Computed values

Calculations on ZnBaOS (No. 29) with GGA-PBEsol yield an average volume per atom of 21 Å³ per atom. Experiment gives ZnBaOS (Cmcm) a volume of 19.47 Å³/atom (240 K, diffraction).
With r²SCAN, we obtain for AlPt₂ScCa (No. 119) an average volume per atom of 20 Å³ per atom.
With GGA-PBEsol, we obtain for SnSr₂Sb₂ (No. 36) an average volume per atom of 33 Å³ per atom.
Calculations on NaFeO6I (P312) with r²SCAN+rVV10 yield an average volume per atom of 12 Å³ per atom.
Calculations on InTl₄I₅ (No. 71) with GGA-PBEsol yield an average volume per atom of 41 Å³ per atom.
Calculations on Cu₄Hf₃Si₂ (No. 189) with GGA-PBEsol yield an average volume per atom of 15 Å³ per atom.
Calculations on CoMgLi₂N₂ (No. 160) with SevenNet-l3i5 (machine-learned potential) (remark: not the ground state) yield an average volume per atom of 10 Å³ per atom.
Calculations on CuAu₂Ti (No. 123) with EAM (force field) (remark: doubtful: it relaxed to a cell whose proportions differ from the given one's by over 8%) yield an average volume per atom of 16 Å³ per atom.
Calculations on Ca₄H₂F₂Br₃Cl (No. 42) with rVV10 yield an average volume per atom of 19 Å³ per atom.
Calculations on Ru₃TiSc₂Si₃ (No. 38) with GGA-PBEsol yield an average volume per atom of 15 Å³ per atom.
With r²SCAN+D3(BJ), we obtain for BrCl (No. 63) an average volume per atom of 29 Å³ per atom.
Calculations on KRb₂As (No. 194) with r²SCAN yield an average volume per atom of 41 Å³ per atom.
Calculations on Au₃AgHf (No. 38) with GGA-PBEsol (remark: doubtful: it relaxed to a cell whose proportions differ from the given one's by over 8%) yield an average volume per atom of 18 Å³ per atom.
Calculations on W₃Nb₂Ta (No. 123) with r²SCAN+SOC yield an average volume per atom of 17 Å³ per atom.
With HSE, we obtain for ordered In₀.₆Al₀.₄P₀.₆Sb₀.₄ (No. 8) an average volume per atom of 27 Å³ per atom.
With MACE-MPA-0 (machine-learned potential), we obtain for Rh₃Ta (No. 166) an average volume per atom of 15 Å³ per atom. As measured, Rh3Ta (Pm-3m) has a volume of 14.38 Å³/atom (diffraction).
With PET-OMat-S (machine-learned potential), we obtain for Ag₈Mn (No. 139) an average volume per atom of 18 Å³ per atom.
Calculations on SnTaVS6 (Cm) with rev-vdW-DF2 yield an average volume per atom of 20 Å³ per atom.
Calculations on Nb7Mn6 (R-3m) with GGA-PBEsol yield an average volume per atom of 14 Å³ per atom.
With r²SCAN+rVV10, we obtain for Sc2SbSe (Pnma) an average volume per atom of 23 Å³ per atom.
With PET-OMat-S (machine-learned potential), we obtain for Mg2AsP7 (P1) an average volume per atom of 20 Å³ per atom.
With r²SCAN, we obtain for SnPb3F12 (P4/mmm) an average volume per atom of 22 Å³ per atom.
Calculations on Ta2NbGe2 (P4/mbm) with r²SCAN yield an average volume per atom of 17 Å³ per atom.
With vdW-DF2, we obtain for Rb₂GeClBr₃ (No. 71) an average volume per atom of 38 Å³ per atom.